{"formula": "orthorhombic AgNbO₃", "sg": "Pbcm, #57", "xc": "LDA", "ΔH_f [eV/atom]": -2.10}
{"formula": "O₆SrTa₂", "sg": "Pnma, #62", "xc": "PBE0", "ΔH_f [eV/atom]": -3.15}
{"formula": "hexagonal CrH", "sg": "P63/mmc", "xc": "B3LYP", "V/N [Å³ per atom]": 9.0}
{"formula": "Rh₂S₃", "sg": "Pbcn, #60", "xc": "r2SCAN0", "calculated E_gap [eV]": 1.95, "lab value": "band gap = 0.8 eV (orthorhombic, thermal gap)"}
{"formula": "rutile-type CoF₂", "xc": "r2SCAN", "local spin moment on Co [Bohr magnetons]": 2.59, "lab value": "ordered moment = 2.57 μB (for Co, at a low temperature)"}
{"formula": "η-TiNi3", "sg": "P63/mmc", "xc": "PBE", "ΔH_f [eV/atom]": -0.49, "lab value": "formation enthalpy = -140.3 kJ/mol"}
{"formula": "alpha-Al₂O₃", "sg": "R3̄c, #167", "xc": "r2SCAN0", "ε_s": 9.5, "lab value": "static permittivity = 9 (ceramic, 95% density)"}
{"formula": "niter (KNO₃)", "xc": "PBE+D3", "ΔH_f [eV/atom]": -1.08, "lab value": "formation enthalpy = -1.0213 eV/atom (niter, 298 K)"}
{"formula": "BSb", "sg": "F4̄3m, #216", "xc": "r2SCAN", "a-axis lattice constant [Å]": 5.246}
{"formula": "cubic Cl₆Cs₂FeNa", "xc": "PBE", "a-axis lattice constant [Å]": 10.523, "lab value": "a = 10.333 Å (X-ray powder diffraction)"}
{"formula": "YInO3", "sg": "P63cm", "xc": "r2SCAN+D4", "V/N [Å³ per atom]": 13.9, "lab value": "volume = 13.86 Å³/atom (diffraction)"}
{"formula": "yttrium gallium garnet (Ga₅O₁₂Y₃)", "xc": "vdW-DF-cx", "second-order elastic constant C33 [GPa]": 273, "second-order elastic constant C44 [GPa]": 87.6, "second-order elastic constant C66 [GPa]": 87.6, "lab value": "C44 = 95.5 GPa (garnet)"}
{"formula": "HT-CoLiO₂", "xc": "HSE06", "remark": "the highest of several in any direction", "ω_LO(q → 0) [cm-1]": 738}
{"formula": "FeAl2O4", "sg": "Fd-3m", "xc": "r2SCAN+U", "local spin moment on Fe [Bohr magnetons]": 3.31}
{"formula": "Au", "sg": "Fm-3m", "xc": "RPBE", "a-axis lattice constant [Å]": 4.199, "lab value": "a = 4.08 Å (fcc)"}
{"formula": "hcp Re", "sg": "P6₃/mmc, #194", "xc": "r2SCAN0", "a-axis lattice constant [Å]": 2.739, "c lattice constant [Å]": 4.436, "lab value": "a = 2.76, c = 4.45 Å (hcp (A3), 298 K)"}
{"formula": "Ba₂InSbSe₅", "sg": "Cmc2₁, #36", "xc": "r2SCAN", "ΔH_f [eV/atom]": -1.40}
{"formula": "cassiterite (O₂Sn)", "xc": "HSE06+D3", "a-axis lattice constant [Å]": 4.722, "c lattice constant [Å]": 3.179, "lab value": "a = 4.747, c = 3.191 Å (tetragonal)"}
{"formula": "fluorite-type O₂Tb", "case": "4f electrons in the valence", "xc": "revPBE", "remark": "in its own antiferromagnetic order", "magnetization M [μB per atom]": 0.00}
{"formula": "matlockite-type SrClF", "sg": "P4/nmm", "xc": "rVV10", "a-axis lattice constant [Å]": 4.137, "c lattice constant [Å]": 6.999, "lab value": "a = 4.11 Å (E0_1 type)"}
{"formula": "Co₃Nb", "sg": "P6₃mc, #186", "xc": "r2SCAN+D4", "magnetization M [μB per atom]": 1.20, "lab value": "Co3Nb (C15, Fd-3m): saturation moment per atom = 0.128 μB"}
{"formula": "body-centered cubic Mo", "xc": "r2SCAN", "V/N [Å³ per atom]": 15.7, "lab value": "volume = 15.57 Å³/atom (diffraction)"}
{"formula": "o-MnO₃Tb", "xc": "HSE06", "remark": "the highest of several in any direction", "ω_LO(q → 0) [cm-1]": 731}
{"formula": "Ba₂InTe₅Y", "sg": "Cmc2₁, #36", "xc": "PBE", "V/N [Å³ per atom]": 37.3, "lab value": "volume = 35.49 Å³/atom (153 K, diffraction)"}